DFT results

We ran HSE06 on the (100) surface of Al5P2AsSb2 [Imm2] (4.1 Å film) and found that its calculated min. direct gap is 2.584 eV.
We ran r2SCAN on Cs₂N₃Br(1 0 0) [P4/mbm] (9.4 Å film) and found that its calculated min. direct gap is 4.508 eV.
We ran HISS+SOC on the (11-20) surface of Cd4S3Te [R3m] (8.5 Å film) and found that its calculated min. direct gap is 2.406 eV.
We ran HISS on the (001) surface of Ag4TeO5 [I4/m] (5.9 Å film) and found that its calculated min. direct gap is 1.996 eV.
When CdPb₃SeTe₃(0 1 0) [Cm] (11.0 Å film) is calculated with BEEF-vdW, the calculated min. direct gap is 0.742 eV.
When CdK₂SiTe₄ [I4̄2m] is calculated with r2SCAN, the calculated min. direct gap is 1.435 eV.
When Ca₂PF(0 1 0) [Pmmn] (4.2 Å film) is calculated with HSE12s, the calculated min. direct gap is 0.850 eV.
When Bi₂CdBa₂(1 0 0) [Cmc2₁] (10.0 Å film) is calculated with HSEsol, the calculated min. direct gap is 0.786 eV.
We ran r2SCAN on the (11-20) surface of SrPtWO6 [P312] (10.5 Å film) (remark: doubtful: a missing or small moment may come from starting with too little spin, or none) and found that its calculated min. direct gap is 0.265 eV.
We ran HSE06 on the (100) surface of Ba2ThS6 [P42/nmc] (5.5 Å film) and found that its calculated min. direct gap is 3.059 eV. As measured, bulk Ba2ThS6 (P42/nmc) has a band gap of 2.46 eV (optical measurement).
When ordered In₀.₅Al₀.₅As₀.₅Sb₀.₅(1 1 0) [Pmn2₁] (7.5 Å film) is calculated with SCAN+rVV10, the calculated min. direct gap is 1.379 eV.
We ran HISS on a (101̄1) slab of magnesium zirconium trioxide (MgZrO₃) [R3̄] (8.8 Å film) and found that its calculated min. direct gap is 6.389 eV.
We ran HSE06 on CuCaAs [P6̄2m] and found that its calculated min. direct gap is 0.315 eV.
When a (0 1 0) slab of distrontium cerium oxide (Sr₂CeO₄) [Pbam] (5.1 Å film) is calculated with HISS+SOC, the calculated min. direct gap is 4.609 eV.
When the (001) surface of LaBiO4 [C2/c] (10.3 Å film) is calculated with HSE06, the calculated min. direct gap is 2.344 eV.
We ran r2SCAN+D3(BJ) on a sheet of Li2PdI6 [P-31m] (2 layers) and found that its calculated min. direct gap is 0.969 eV.
We ran HSE06 on a (0 1 0) slab of copper germanium sulphide (Cu₂GeS₃) [Cmc2₁] (9.6 Å film) and found that its calculated min. direct gap is 1.871 eV. In experiments on bulk Cu2GeS3 (Cc), the band gap is 1.59 eV (exciton photoluminescence).
We ran GAM on a 2D form of magnesium diiodide (MgI₂) [P3m1] (2 layers) and found that its calculated min. direct gap is 3.872 eV.
When ZnSnO₂(0 1 0) [Pm] (5.1 Å film) is calculated with HSE06, the calculated min. direct gap is 2.485 eV.
When SnSrTeO₆(112̄0) [P312] (8.0 Å film) is calculated with HISS+SOC, the calculated min. direct gap is 4.297 eV.
We ran HSE06 on cubic barium calcium tungsten oxide and found that its calculated min. direct gap is 4.366 eV. When Ba2CaWO6 (I4/m) is measured, the optical gap is 3.6 eV (at room temperature, from the onset of optical absorption).
When the (100) surface of Cs2PbCl2Br2 [I4/mmm] (8.4 Å film) is calculated with HISS+SOC, the calculated min. direct gap is 3.188 eV.
We ran HSE06 on Al₃B₂As₅(1 0 0) [Imm2] (7.4 Å film) and found that its calculated min. direct gap is 1.083 eV.
When a 2D form of Sb₂SSeTe [C2/m] (1 layer) is calculated with LDA, the calculated min. direct gap is 0.705 eV.